DFT results

When CuIr2Ba (Cm, No. 8) is calculated with LDA, the electronic DOS in a window of about ±0.4 eV centered on the Fermi energy is 0.849 states/eV per atom.
We ran LDA on ordered Zr1.5Ti1.5Te2 (Amm2, No. 38) (ε_[100] = -1%, uniaxial) (remark: doubtful) and found that its electronic DOS in a window of about ±0.2 eV centered on the Fermi energy is 0.673 states/eV per atom.
When TaCo3 (I4/mmm) is calculated with MACE-MPA-0 (machine-learned potential), the softest optical mode frequency at q = 0 (negative if unstable) is 131.3 cm⁻¹.
We ran r²SCAN on RuRh5 (Cmmm) and found that its electronic DOS in a window of about ±0.2 eV centered on the Fermi energy is 1.087 states/eV per atom.
When In5N2P2As (R3m, No. 160) is calculated with vdW-DF3-opt1, the ΔEf is 0.02 eV atom⁻¹.
When BaScHg2Al2 (P-3m1) is calculated with HSE (remark: without LO-TO splitting), the highest phonon wavenumber at q = 0 (without LO–TO splitting) is 273 cm⁻¹.
We ran LAK on infinite-layer CuSrO2 (uniaxial ε_[110] = +3.6%, ε⊥ = 0) and found that its calculated bandgap energy is 0.00 eV. When unstrained CuSrO2 (Cmcm) is measured, the band gap is 1.42 eV (single crystal, 300 K, polarized absorption).
We ran GGA-PBEsol on CaO2 (C2/c) and found that its energy relative to the Immm phase is -21.66 meV atom⁻¹.